Simulation summary

## In7N3As3Sb (Imm2, orthorhombic)
r2SCAN results
lattice parameter a: 4.020 Å
lattice parameter b: 4.051 Å
unit-cell edge length c: 39.38 Å
volumetric mass density: 6.175 g/cc
mean nearest-neighbor separation: 2.412 Å
smallest first-neighbour distance of nitrogen: 2.215 Å

## Pd3TeSe5 (R3)
PBEsol results
lattice parameter a: 6.582 Å
unit-cell edge length c: 14.40 Å
volumetric mass density: 7.765 g/cc
mean nearest-neighbor separation: 2.537 Å

## Hf2Si (I4/mcm, tetragonal), uniaxial strain ε = -2% along [110]
r2SCAN results
lattice parameter a: 6.511 Å
unit-cell edge length c: 5.190 Å
volumetric mass density: 11.63 g/cc
mean nearest-neighbor separation: 2.718 Å
smallest first-neighbour distance of silicon: 2.595 Å
distance from Si to its farthest first-shell neighbor: 2.796 Å
measured: unstrained Hf2Si (I4/mcm): density = 11.685 g/cm³ (X-ray); unstrained Hf2Si (tetragonal, I4/mcm): a = 6.48, c = 5.21 Å

## CaV2O6 (C2/m, monoclinic), uniaxial strain ε = -0.5% along [001]
r2SCAN results
remark: doubtful: two programs disagree under PBEsol
lattice parameter a: 10.15 Å
measured: CaV2O6 (C2/m): a = 10.049, b = 3.671, c = 7.033 Å (powder XRD, on the paper's own axes)

## AuSn2 (R-3m)
PBEsol results
lattice parameter a: 4.890 Å
unit-cell edge length c: 10.73 Å
volumetric mass density: 9.740 g/cc
mean nearest-neighbor separation: 2.802 Å
measured: AuSn2 (ε, orthorhombic, Pbca): density = 10.07 g/cm³

## LaOF (F-43m, cubic)
r2SCAN results
lattice parameter a: 5.737 Å
volumetric mass density: 6.119 g/cc
mean nearest-neighbor separation: 2.484 Å
measured: LaOF (phase not stated): density = 6.02 g/cm³

## AuBiO2 (C2/m, monoclinic)
r2SCAN results
lattice parameter a: 12.12 Å
lattice parameter b: 3.595 Å
unit-cell edge length c: 6.749 Å
volumetric mass density: 10.02 g/cc
mean nearest-neighbor separation: 2.051 Å
β angle of the conventional unit cell: 99.32 deg

## CdI2-type HfSe2, at a pressure of 3 GPa
r²SCAN+D3(BJ) results
lattice parameter a: 3.692 Å
unit-cell edge length c: 5.923 Å
volumetric mass density: 7.988 g/cc
mean nearest-neighbor separation: 2.642 Å
smallest first-neighbour distance of selenium: 2.642 Å
distance from Se to its farthest first-shell neighbor: 2.642 Å
measured: HfSe2 (P-3m1) at ambient pressure: density = 7.46 g/cm³; HfSe2 (hexagonal, P-3m1) at ambient pressure: a = 3.75 Å